With r2SCAN+rVV10, we obtain for a Bi-for-Te substitution (Bi_Te) (site 2 of 2) in orthorhombic CaAl₂Te₄ [#66] (1 in every 16 substituted) a calculated widest gap near the Fermi level of 0.763 eV and a calculated gap between filled and empty levels of 0.371 eV. With N12-SX, we obtain for a neutral H monovacancy (V_H) in hexagonal Ca₅P₃H [#193] (supercell of 36 atoms) a calculated widest gap near the Fermi level of 0.808 eV, a calculated gap between filled and empty levels of 0.808 eV, a net spin moment of the cell of 1 μB and a largest spin moment on one atom of 0.030 μB. Calculations on a neutral O monovacancy (V_O) (next to 4 Cd) in tetragonal CdZnO₂ [#115] (supercell of 32 atoms) with mBJ yield a calculated widest gap near the Fermi level of 2.126 eV and a calculated gap between filled and empty levels of 2.126 eV. When YNbO4 (C2/c) is measured, the band gap is 4.4 eV (transmittance). With M06-SX, we obtain for M-yttrium niobate a calculated widest gap near the Fermi level of 5.860 eV and a calculated gap between filled and empty levels of 5.860 eV. With HSE06 hybrid DFT, we obtain for a neutral Ga interstitial in InGa3Al3Sb7 [Imm2] (28-atom cell) (remark: doubtful) a calculated widest gap near the Fermi level of 0.721 eV. With HSE06 hybrid DFT, we obtain for triclinic Si₂GeSn [#1] a calculated widest gap near the Fermi level of 0.340 eV and a calculated gap between filled and empty levels of 0.340 eV. With HISS, we obtain for Cu2HgSnTe4 [I-42m] a calculated widest gap near the Fermi level of 0.814 eV and a calculated gap between filled and empty levels of 0.814 eV. When In5P2As3 (alloy, F-43m) is measured, the band gap is 0.79 eV (film, 77 K, photoluminescence). Calculations on a Te-for-P substitution (Te_P) in monoclinic In₅P₂As₃ [#5] (1 in every 6 substituted) with HSE06 hybrid DFT yield a calculated widest gap near the Fermi level of 0.554 eV and a calculated gap between filled and empty levels of 0.000 eV. With DD-r2SCANH, we obtain for triclinic KMgH₉C₂O₁₀ [#2] a calculated widest gap near the Fermi level of 9.923 eV and a calculated gap between filled and empty levels of 9.923 eV. With SCAN, we obtain for trigonal GaAl₅P₄As₂ [#156] a calculated widest gap near the Fermi level of 1.475 eV and a calculated gap between filled and empty levels of 1.475 eV. Calculations on a Cs-for-Rb substitution (Cs_Rb) in orthorhombic Rb₂CoS₂ [#72] (1 in every 12 substituted) with GW (G₀W₀@r2SCAN) (remark: not the ground state) yield a calculated widest gap near the Fermi level of 2.469 eV and a calculated gap between filled and empty levels of 2.469 eV. In experiments on undoped InGaO3 (β-Ga2O3 type, C2/m), the band gap is 3.3 eV (approximate). Calculations on an Al-for-In substitution (Al_In) in hexagonal InGaO₃ (1 in every 8 substituted) with HISS yield a calculated widest gap near the Fermi level of 4.340 eV and a calculated gap between filled and empty levels of 4.340 eV. In experiments on SiO2 (amorphous, fused silica), the band gap is 9.0 eV (298 K). With PBEsol+SOC, we obtain for keatite (silica) [#96] a calculated widest gap near the Fermi level of 5.705 eV and a calculated gap between filled and empty levels of 5.705 eV. Experimentally, undoped Ag2ZnSiS4 (Pc) has an optical gap of 3.28 eV (at an unstated temperature, by diffuse reflectance spectroscopy). With mBEEF, we obtain for a B-for-Si substitution (B_Si) in orthorhombic Ag₂ZnSiS₄ [#31] (1 in every 4 substituted) a calculated widest gap near the Fermi level of 2.089 eV and a calculated gap between filled and empty levels of 0.000 eV. Calculations on a Bi-for-Se substitution (Bi_Se) in orthorhombic MgCd₂S₂Se [#44] (1 in every 5 substituted) with HSE06 hybrid DFT yield a calculated widest gap near the Fermi level of 0.938 eV, a calculated gap between filled and empty levels of 0.938 eV, a net spin moment of the cell of 1 μB and a largest spin moment on one atom of 0.292 μB. With TASK, we obtain for a neutral P monovacancy (V_P) (next to 4 B) in orthorhombic AlB₂P₃ [#25] (supercell of 48 atoms) a calculated widest gap near the Fermi level of 0.348 eV and a calculated gap between filled and empty levels of 0.000 eV. Measurements on undoped ZnO (phase not stated) find a band gap of 3.2 eV (near room temperature). Calculations on a Si-for-Zn substitution (Si_Zn) in rocksalt zinc oxide [#225] (1 in every 16 substituted) with HSE06 hybrid DFT yield a calculated widest gap near the Fermi level of 1.762 eV and a calculated gap between filled and empty levels of 0.000 eV. Calculations on a Bi-for-Hg substitution (Bi_Hg) in trigonal Cd₅HgS₄Se₂ [#156] (1 in every 4 substituted) with r2SCAN+D3(BJ) yield a calculated widest gap near the Fermi level of 1.123 eV and a calculated gap between filled and empty levels of 0.000 eV. With PBEsol+D3(BJ), we obtain for triclinic AgGa₂S₃I [#1] a calculated widest gap near the Fermi level of 1.094 eV and a calculated gap between filled and empty levels of 1.094 eV. As measured, undoped ZrSSe (alloy, P-3m1) has a band gap of 1.32 eV (optical absorption). Calculations on a neutral Zr monovacancy (V_Zr) (next to 2 S and 4 Se) in monoclinic ZrSSe [#10] (supercell of 24 atoms) with HSE06+D3(BJ) yield a calculated widest gap near the Fermi level of 1.164 eV and a calculated gap between filled and empty levels of 1.164 eV. With HSE06 hybrid DFT, we obtain for a neutral native Te interstitial (Teᵢ) in trigonal MgCd₃Se₂Te₂ [#156] (supercell of 48 atoms) a calculated widest gap near the Fermi level of 1.279 eV and a calculated gap between filled and empty levels of 1.279 eV. With HSE06 hybrid DFT, we obtain for a neutral N monovacancy (V_N) (next to 2 Ge and 2 Si) in rhombohedral HfGe₃Si₂N₈ [#160] (supercell of 28 atoms) a calculated widest gap near the Fermi level of 0.522 eV and a calculated gap between filled and empty levels of 0.000 eV. With HSE06 hybrid DFT, we obtain for a neutral Te monovacancy (V_Te) (site 1 of 2) in orthorhombic BeZnTe₂ [#26] (supercell of 32 atoms) a calculated widest gap near the Fermi level of 2.301 eV and a calculated gap between filled and empty levels of 2.301 eV. Experimentally, GeS2 (phase not stated) has a band gap of 3.4 eV. Calculations on tetragonal germanium disulfide [#122] with HSE12s yield a calculated widest gap near the Fermi level of 3.796 eV and a calculated gap between filled and empty levels of 3.796 eV.